LDA run on lutetium zinc titanium oxide (Lu2ZnTiO6) (R-3) (remark: doubtful) finished: mean electron effective mass = 1.92 m_e
GGA-PBEsol run on potassium platinum chloride (K2PtCl4) (P4/mmm) (remark: without LO-TO splitting) finished: highest zone-center phonon frequency = 333 cm-1; vs measured: highest zone-centre phonon = 333 cm⁻¹ (powder, Raman)
SevenNet-l3i5 (machine-learned potential) run on Sc-Zr-Ni compound ScZrNi2 (Fm-3m) finished: formation energy = -0.45 eV/atom
GGA-PBEsol run on GeSi3V3W (Pm) finished: formation energy = -0.27 eV/atom
RPA@r²SCAN run on molybdenum nitride (Mo2N) (Pmmn) finished: formation energy = -0.30 eV/atom; vs measured: Mo2N (I41/amd): formation enthalpy = -81.9 kJ/mol, or -0.283 eV per atom (at 298 K, by combustion calorimetry)
r²SCAN+rVV10 run on cobalt aluminum indium germanide (Co4AlIn2Ge) (Pmmm), (001) in-plane biaxial strain of +4.5%, no out-of-plane cell relaxation finished: net magnetic moment = 0.41 μB/atom
r²SCAN run on Cu4KNb2S8Tl (Pm), -2% (100) biaxial strain finished: energy relative to the unstrained cell = 2.936 meV/atom, mean in-plane stress, positive in tension = -1.060 GPa
MACE-MPA-0 (machine-learned potential) run on Pd-Cu-Sn compound Pd2CuSn4 (R-3m), +0.8% (10-10) biaxial strain (remark: without LO-TO splitting) finished: highest zone-center phonon frequency = 187 cm-1